Simulation summary

epsilon1-Cu3Ge (Pmmn)
functional: DFT (r2SCAN)
lattice parameter along the a axis: 4.177 Å
lattice parameter b: 5.243 Å
unit-cell parameter c: 4.522 Å
ρ: 8.830 g cm⁻³
average nearest-neighbor distance ⟨d$_{NN}$⟩: 2.569 Å
smallest first-neighbour distance of copper: 2.561 Å
measured: a = 4.2 Å (on the paper's own axes)

Ru2Ir (P-6m2)
functional: DFT (PBEsol)
lattice parameter along the a axis: 2.702 Å
unit-cell parameter c: 12.87 Å
ρ: 16.09 g cm⁻³
average nearest-neighbor distance ⟨d$_{NN}$⟩: 2.640 Å

In-Ga compound In$_3$Ga (Pm-3m, cubic)
functional: DFT (r2SCAN)
lattice parameter along the a axis: 4.586 Å
ρ: 7.130 g cm⁻³
average nearest-neighbor distance ⟨d$_{NN}$⟩: 3.243 Å

potassium iridium telluride (KIrTe$_2$) (P-3m1, trigonal)
functional: DFT (r2SCAN)
lattice parameter along the a axis: 4.110 Å
unit-cell parameter c: 7.720 Å
ρ: 7.154 g cm⁻³
average nearest-neighbor distance ⟨d$_{NN}$⟩: 2.900 Å

Zn$_3$SSe$_2$ (I-4m2, tetragonal), +1.6% equibiaxial strain in (001)
functional: DFT (r2SCAN)
lattice parameter along the a axis: 4.003 Å
unit-cell parameter c: 16.38 Å
ρ: 4.885 g cm⁻³
average nearest-neighbor distance ⟨d$_{NN}$⟩: 2.410 Å
smallest first-neighbour distance of sulfur: 2.369 Å
longest S–neighbour distance in the first coordination sphere: 2.369 Å

CsRbHOCl (P1), +0.75% biaxial strain in the (001) plane
functional: DFT (r2SCAN)
lattice parameter along the a axis: 4.521 Å
lattice parameter b: 4.518 Å
unit-cell parameter c: 6.930 Å
ρ: 3.248 g cm⁻³
average nearest-neighbor distance ⟨d$_{NN}$⟩: 2.117 Å
smallest first-neighbour distance of chlorine: 2.916 Å

Ni-Cu-Al compound Ni$_5$CuAl$_4$ (P4/mmm, tetragonal)
functional: DFT (r2SCAN)
lattice parameter along the a axis: 2.872 Å
unit-cell parameter c: 14.00 Å
ρ: 6.685 g cm⁻³
average nearest-neighbor distance ⟨d$_{NN}$⟩: 2.459 Å

Cu$_2$SbPS$_8$ (C2, monoclinic)
functional: r2SCAN+D3(BJ)
lattice parameter along the a axis: 12.32 Å
lattice parameter b: 8.723 Å
unit-cell parameter c: 5.648 Å
ρ: 3.019 g cm⁻³
average nearest-neighbor distance ⟨d$_{NN}$⟩: 2.153 Å
conventional-cell β: 103.6 degrees

ZrTe2 (R-3m), at 4.5 GPa
functional: r2SCAN+D3(BJ)
lattice parameter along the a axis: 3.852 Å
unit-cell parameter c: 19.82 Å
ρ: 6.777 g cm⁻³
average nearest-neighbor distance ⟨d$_{NN}$⟩: 2.862 Å
smallest first-neighbour distance of zirconium: 2.862 Å
longest Zr–neighbour distance in the first coordination sphere: 2.862 Å
measured: ZrTe2 (P-3m1) at ambient pressure: density 6.38 g/cm³

Sn2GeSi (P-4m2), -1% biaxial strain in the (001) plane
functional: DFT (r2SCAN)
lattice parameter along the a axis: 4.251 Å
unit-cell parameter c: 6.110 Å
ρ: 5.085 g cm⁻³
average nearest-neighbor distance ⟨d$_{NN}$⟩: 2.610 Å
smallest first-neighbour distance of tin: 2.602 Å
longest Sn–neighbour distance in the first coordination sphere: 2.633 Å

hafnium oxide (HfO$_2$) (Pca2$_1$, orthorhombic), under 10 GPa
functional: DFT (r2SCAN)
lattice parameter along the a axis: 5.158 Å
lattice parameter b: 4.947 Å
unit-cell parameter c: 4.961 Å
ρ: 11.04 g cm⁻³
average nearest-neighbor distance ⟨d$_{NN}$⟩: 2.034 Å
smallest first-neighbour distance of hafnium: 2.007 Å
measured: HfO2 (phase not stated) at ambient pressure: density 10.108 g/cm³ (X-ray diffraction)

LaAg3Si2 (Cmmm)
functional: DFT (r2SCAN)
remark: doubtful: the k-mesh, or the interpolation on it, may be too coarse
lattice parameter along the a axis: 5.486 Å
lattice parameter b: 9.656 Å